Computed values

HSE predicts that Na$_{3}$LaO$_{3}$ (space group Pm$\bar{3}$m, #221) has a volume of 16 Å³/atom.
r²SCAN predicts that beta-cristobalite SiO2 (space group I-42d) (+0.8% biaxial strain in the (001) plane) has a volume of 15 Å³/atom. As measured, unstrained SiO2 (P3121) has a volume of 12.62 Å³/atom (diffraction).
PBEsol+D3(BJ) gives InRbCs2F4 (space group P2/m) a volume of 23 Å³/atom.
LDA gives NaCl (space group Cmcm, #63) a volume of 21 Å³/atom. Experimentally, NaCl (Fm-3m) has a volume of 22.42 Å³/atom (295 K, diffraction).
SevenNet-l3i5 (machine-learned potential) predicts that Rb$_{2}$MoO$_{2}$S$_{2}$ (space group C2/c, #15) has a volume of 28 Å³/atom.
LDA gives delafossite LaCuO2 (space group R-3m) (+1% uniaxial strain along [11-20]) a volume of 17 Å³/atom. Experiment gives unstrained LaCuO2 (R-3m) a volume of 18.10 Å³/atom (diffraction).
GGA-PBEsol gives YRhNiIn (space group Imm2) a volume of 17 Å³/atom.
PET-OMAD-S (machine-learned potential) predicts that L12 Ni$_{3}$Sn (under uniaxial strain of -0.8% in the [001] direction) has a volume of 12 Å³/atom. As measured, unstrained Ni3Sn (Pm-3m) has a volume of 13.03 Å³/atom (diffraction).
MS2 gives BeZnS$_{2}$ (space group R3m, #160) a volume of 17 Å³/atom.
PET-OMAD-S (machine-learned potential) predicts that Hf$_{2}$Pt$_{2}$AlSb (space group I$\bar{4}$2d, #122) has a volume of 20 Å³/atom.
HSE gives Rb2WOCl5 (space group I4mm) (+0.75% uniaxial strain along [001]) a volume of 28 Å³/atom.
GGA-PBEsol predicts that Zn3Se2Te (space group Pmm2) has a volume of 24 Å³/atom.
MACE-MPA-0 (machine-learned potential) predicts that CuHg$_{2}$InSe$_{4}$ (space group Cm, #8) has a volume of 28 Å³/atom.
PET-MAD-S 1.6 (machine-learned potential) predicts that chalcopyrite CuBSe$_{2}$ (under uniaxial strain of -1.5% in the [110] direction) has a volume of 17 Å³/atom.
HSE12 gives Ag$_{2}$CuAuSb$_{2}$ (space group P$\bar{4}$m2, #115) a volume of 20 Å³/atom.
HSE gives chalcopyrite CdSnAs$_{2}$ (-1% biaxial strain parallel to (100)) a volume of 28 Å³/atom.